{"compound": "tetragonal AlIn", "space_group": "P4/mmm, tetragonal", "method": "PET-MAD-S 1.6 (machine-learned potential)", "mixing energy relative to In and Al in the I4/mmm structure [meV/atom]": 190.7}
{"compound": "tetragonal zirconia(100)", "system": "7.2 Å film", "method": "r2SCAN meta-GGA", "remark": "doubtful: the cells may differ in a second way, such as a distortion that only some of them made, so their differences needn't come from the stated change", "conduction band minimum below the vacuum level [eV]": 2.17, "experimental value": "ZrO2 (phase not stated): electron affinity = 2.5 eV"}
{"compound": "AgAl3", "system": "(11-20) film, about 10 Å thick", "method": "DFT (PBEsol)", "near-Fermi-level density of states (DOS, window half-width ≈ 0.2 eV) [states/eV per atom]": 0.435}
{"compound": "cubic calcium hexaboride", "space_group": "Pm-3m, cubic", "method": "r2SCAN meta-GGA", "cell parameter a [Å]": 4.138, "experimental value": "a = 4.152 Å"}
{"compound": "trigonal InAlN2(11-20)", "space_group": "P3m1, trigonal", "system": "8.3 Å film", "method": "HSE06@PBE", "ionisation energy [eV]": 5.99}
{"compound": "trigonal HfTi2N3(10-10)", "space_group": "P-3m1, trigonal", "system": "10.7 Å film", "method": "DFT (PBEsol)", "remark": "doubtful: it includes the strain energy of another functional's geometry", "surface energy σ [J m⁻²]": 2.80}
{"compound": "monoclinic Cu2H", "space_group": "C2/m, monoclinic", "system": "neutral Cu vacancy, 36-atom cell, H-rich", "method": "r²SCAN+D3(BJ)-ATM", "remark": "doubtful: it includes the strain energy of another functional's geometry", "ΔEf [eV]": 0.67}
{"compound": "monoclinic Re2SbS2", "space_group": "P21/m, monoclinic", "method": "DFT (PBE)", "mean nearest-neighbour (NN) distance of rhenium for a coordination number of 3 [Å]": 2.361}
{"compound": "Ni", "system": "(111) film, about 14 Å thick", "method": "DFT (PBEsol)", "net magnetization [μB per atom]": 0.62}
{"compound": "tetragonal Cd6SnSb", "space_group": "P4/mmm, tetragonal", "system": "Al atom occupying a Sn lattice site, 1 in 4", "method": "revPBE", "remark": "doubtful", "near-Fermi-level density of states (DOS, window half-width ≈ 0.4 eV) [states/eV per atom]": 0.335}
{"compound": "MgZnO2", "space_group": "Cm", "system": "(010) surface, 4.9 Å film", "method": "DFT (PBEsol)", "ionisation energy [eV]": 5.65}
{"compound": "TiIrSi2", "space_group": "P21/m", "system": "(001) surface, 12.0 Å film", "method": "r2SCAN meta-GGA", "surface energy σ [J m⁻²]": 1.88}
{"compound": "monoclinic Mg4ZnS5(100)", "space_group": "C2/m, monoclinic", "system": "15.9 Å film", "method": "HSE06@PBE", "ionisation energy [eV]": 5.76}
{"compound": "Mg14ZnGa", "space_group": "Amm2", "system": "Au substituting for Mg (site 7 of 7), 1 in 28", "method": "PET-OMat-S (machine-learned potential)", "substitutional energy [eV]": -1.25}
{"compound": "orthorhombic BaSr4O5", "space_group": "Immm, orthorhombic", "system": "neutral O vacancy (site 1 of 3), 30-atom cell, from the pure elements", "method": "DFT (PBEsol)", "ΔEf [eV]": 6.40}
{"compound": "monoclinic Al3B5N8", "space_group": "Cm, monoclinic", "system": "Zn atom occupying an Al lattice site (site 1 of 3), 1 in 6", "method": "DFT (PBEsol)", "substitutional energy [eV]": 3.85}
{"compound": "rhombohedral Ti2CO", "space_group": "R-3m, rhombohedral", "method": "RPBE", "near-Fermi-level density of states (DOS, window half-width ≈ 0.2 eV) [states/eV per atom]": 0.417}
{"compound": "Cd2Hg2SeTe3", "space_group": "P3m1", "method": "Stillinger-Weber (force field)", "remark": "without LO-TO splitting", "maximum zone-center phonon frequency (no LO-TO splitting) [cm-1]": 204}
{"compound": "In4TeSSe2", "space_group": "Cm", "system": "sheet, 2 layers", "method": "r²SCAN+rVV10", "remark": "doubtful", "conduction band minimum below the vacuum level [eV]": 4.72}
{"compound": "CaFCl", "space_group": "P63/mmc", "system": "(11-20) surface, 5.9 Å film", "method": "revPBE", "remark": "doubtful: it includes the strain energy of another functional's geometry", "surface energy σ [J m⁻²]": 0.37}
{"compound": "Zr4Se4TeS3", "system": "sheet", "method": "DFT (PBEsol)", "nearest-neighbor distance averaged over all atoms [Å]": 2.611, "thickness excluding van der Waals radii [Å]": 3.510, "cell parameter a [Å]": 7.434, "mean nearest-neighbour (NN) distance of tellurium for a coordination number of 3 [Å]": 2.895, "mean nearest-neighbour (NN) distance of sulfur for a coordination number of 3 [Å]": 2.541}
{"compound": "tetragonal HfSnGe2O8", "space_group": "I-4, tetragonal", "system": "Ga atom occupying a Ge lattice site (site 1 of 2), 1 in 8", "method": "DFT (PBE)", "substitutional energy [eV]": 1.46}
{"compound": "monoclinic Cd3ZnSe4", "space_group": "Cm, monoclinic", "method": "Stillinger-Weber (force field)", "bulk modulus B [GPa]": 57}
{"compound": "orthorhombic B3NP2(100)", "space_group": "Imm2, orthorhombic", "system": "6.0 Å film", "method": "r2SCAN meta-GGA", "conduction band minimum below the vacuum level [eV]": 4.52}